Simulation summary

## In₅P₃AsSb (Cm, monoclinic), biaxially strained by +0.75% in the (001) plane
HSE06 results
calculated minimum direct band gap: 0.579 eV

## ScIn2GaN4 (C2/m), +3% biaxial strain in the (010) plane, other dimensions held
HSE06 results
calculated minimum direct band gap: 1.784 eV

## In₂HfO₅ (Cmcm, orthorhombic)
DD-RSH-CAM+SOC results
calculated minimum direct band gap: 5.571 eV

## Sc4La3GaO12 (P-1)
DD-RSH-CAM results
calculated minimum direct band gap: 5.981 eV

## BaCaF₂Br₂ (P4mm, tetragonal), lattice fixed to that of BaSrF₂Br₂
DD-r2SCANH results
calculated minimum direct band gap: 7.244 eV

## CsLiHgS₂ (I4̄m2, tetragonal), lattice fixed to that of CsLiHgSe₂
HSE06 results
calculated minimum direct band gap: 2.028 eV

## CdPbF6 (R-3), on the lattice of MgPbF6
GW (G0W0@HSE06) results
calculated minimum direct band gap: 6.056 eV

## ordered Ga₀.₅Al₀.₅As (P2/m, monoclinic)
HSE06 results
calculated minimum direct band gap: 0.790 eV

## InGaAl₂N₄ (P4̄2m, tetragonal), biaxially strained by -1% in the (001) plane
HSE06 results
calculated minimum direct band gap: 3.164 eV

## InAlPSb (R3m, rhombohedral), lattice fixed to that of GaAlPSb
M06-SX results
calculated minimum direct band gap: 0.507 eV

## ordered AlAs₀.₆Sb₀.₄ (R3m, rhombohedral)
HSE06 results
calculated minimum direct band gap: 1.326 eV

## YScCu₂O₄ (P3̄m1, trigonal)
HSE06 results
calculated minimum direct band gap: 3.861 eV

## KHgBiBr₃Cl₃ (P1, triclinic)
HSE06 results
calculated minimum direct band gap: 3.921 eV

## Zn₂PBr (P4̄m2, tetragonal)
DD-RSH-CAM results
calculated minimum direct band gap: 3.156 eV

## Cs4InF5 (I4)
DD-PBE0 results
calculated minimum direct band gap: 6.465 eV

## Rb₂AgIrCl₆ (I4/m, tetragonal)
r2SCAN results
calculated minimum direct band gap: 1.273 eV

## BeMg₄Se₅ (I4̄, tetragonal)
HSE06 results
calculated minimum direct band gap: 3.748 eV

## SrThBr₆ (R3̄, rhombohedral), biaxially strained by -1% in the (0001) plane
r2SCAN results
calculated minimum direct band gap: 4.401 eV

## Sc2InAlN4 (C2/m), -1.6% uniaxial strain along [100]
HSE06 results
calculated minimum direct band gap: 3.055 eV

## Cu₂ZnSnS₃Se (P1, triclinic), under uniaxial strain of +1% in the [010] direction
r2SCANh results
calculated minimum direct band gap: 1.007 eV

## CaZrGeO₅ (C2/c, monoclinic)
DD-RSH-CAM results
calculated minimum direct band gap: 7.452 eV

## Ag2HgBr2I2 (P1), +1.5% biaxial strain in the (010) plane
AM05 results
calculated minimum direct band gap: 1.409 eV

## beta-Si₃N₄, [0001]–[11̄00] shear strain: +3.38%
GFN1-xTB (tight binding) results
calculated minimum direct band gap: 5.190 eV
observed: unstrained Si3N4 (c (cubic), Fd-3m): band gap 4.8 eV

## InGa2Al3Sb6 (P3m1)
HSE06 results
calculated minimum direct band gap: 0.768 eV

## Na₃In₂GaO₆ (C2/m, monoclinic)
HSE06 results
calculated minimum direct band gap: 3.868 eV

## MgGeN₂ (P3m1, trigonal), under uniaxial strain of -2% in the [0001] direction
rMGGAC results
remark: doubtful: the run may have ended in a false, metastable or unconverged electronic or spin state
calculated minimum direct band gap: 0.922 eV
observed: MgGeN2 (Pna21): band gap 4.28 eV (film, optical transmittance)

## Ag2SiS3 (P21/c)
HSE06 results
calculated minimum direct band gap: 2.792 eV

## Ga₂Te₅ (I4/m, tetragonal), [001]–[110] shear strain: +1.2%
HSE06 results
calculated minimum direct band gap: 1.698 eV
observed: Ga2Te5 (I4/m): smallest direct gap 1.36 eV (film, optical absorption corrected for scattering)

## delafossite AgInO₂, under uniaxial strain of -1% in the [112̄0] direction
rSCAN results
calculated minimum direct band gap: 1.487 eV
observed: unstrained AgInO2 (3-layer polytype, R-3m): smallest direct gap 3.0 eV (powder, diffuse reflectance)

## Cd₂GeSiSb₄ (I4̄, tetragonal), at 3 GPa
HSE06 results
calculated minimum direct band gap: 0.797 eV

## Cs₃PS₃ (R3m, rhombohedral), under uniaxial strain of +1.5% in the [11̄00] direction
DD-RSH-CAM results
calculated minimum direct band gap: 4.458 eV

## Sn₂PtS₃Se₃ (P3m1, trigonal), [0001] axis strained by +2.4%, remaining dimensions unchanged
HSE06+D3(BJ) results
calculated minimum direct band gap: 1.967 eV
strain energy per atom: 1.200 meV/atom
tension-positive uniaxial stress: 0.791 GPa